Calculated properties

C24H30N2O6 [P1]
functional: r2SCAN+rVV10
volume: 8.8 Å³/atom

Ba3Ag2Au4 [C2/m]
functional: r2SCAN
volume: 28.7 Å³/atom

NaNbF6 [R-3]
functional: r2SCAN
volume: 17.4 Å³/atom

PbTiSbO6 [P-31c]
functional: r2SCAN
volume: 13.0 Å³/atom

L12 Ni3Sn
functional: r2SCAN
volume: 12.5 Å³/atom
lab value: volume 13.03 Å³/atom (diffraction)

Cs3TlGe2O7 [C2/c]
functional: r2SCAN
volume: 21.2 Å³/atom

HfNbRu2 [P4/mmm]
functional: r2SCAN
volume: 16.3 Å³/atom

NaTlMgBr6 [P-31c]
functional: r2SCAN+rVV10
volume: 29.3 Å³/atom

Cs2NaCmCl6 [Fm-3m]
functional: r2SCAN+rVV10
volume: 31.1 Å³/atom

TlNpGeO5 [C2/c]
functional: r2SCAN
volume: 16.2 Å³/atom

LiZn5F12 [Cmmm]
functional: r2SCAN
volume: 11.2 Å³/atom

YScN2 [P4/mmm]
functional: r2SCAN
volume: 13.1 Å³/atom

Cs5Au4Br [Immm]
functional: r2SCAN
volume: 48.3 Å³/atom

B2 DySb
functional: r2SCAN+rVV10
volume: 26.7 Å³/atom
lab value: DySb (Fm-3m): volume 29.12 Å³/atom (diffraction)

Y3CSe [C2/c]
functional: r2SCAN
volume: 23.8 Å³/atom

CsTa2S4 [Pnnm]
functional: r2SCAN+rVV10
volume: 24.3 Å³/atom